Calculated properties

HSE06 run on Ti3Mo4 (I4/mmm, No. 139) finished: computed Eg = 0.00 eV
HSE06 run on magnesium metasilicate post-perovskite finished: atomic volume = 8.1 Å³/atom [experimental value: MgSiO3 (Pbca): volume 10.41 Å³/atom (diffraction)]